First-principles data

Within GGA-PBE, orthorhombic ZnCd2MgO4 (#47) (at 3 GPa) is found to have a lattice constant a of 3.222 Å, a unit-cell parameter b of 4.541 Å, a c of 6.428 Å, a crystallographic density Dx of 6.684 g/cm3, a mean nearest-neighbour distance of 2.264 Å and a mean bond length between the O site and its 6 nearest neighbours of 2.274 Å. Within WC, La3TiSc2O9 (Cmmm) (on the lattice of La3TiAl2O9) is found to have a calculated bandgap of 0.00 eV. Measurements on SnS1.25Se0.75 (alloy, P-3m1) find an optical gap of 1.71 eV (300 K, piezoreflectance). monoclinic Sn4Se3S5 (#8) was studied in PBE0@PBE, where its calculated bandgap equals 2.15 eV. orthorhombic AuScSTe (#25) was studied in r2SCANh, where its calculated bandgap equals 0.76 eV. Within GGA-PBEsol, monoclinic Al2GaInO6 (#8) (+4.5% biaxial strain in the (100) plane) (remark: doubtful) is found to have a harmonic average of the effective mass of holes over crystal directions of 2.977 m_e. Within PET-OMAD-S (machine-learned potential), tetragonal NbHfSr2O6 (#123) (+0.75% uniaxial strain along [110]) is found to have a volume per atom of 13.4 Å3/atom. SnSi2O6 (C222) was studied in GGA-PBEsol, where its first-shell Sn bond distance (max.) equals 1.928 Å. Within Stillinger-Weber (force field), Cd2Zn2Se3Te (Pmm2) (+2.4% shear strain between [001] and [010]) is found to have a lowest optical phonon frequency at Γ (imaginary shown as negative) of 65.02 cm-1.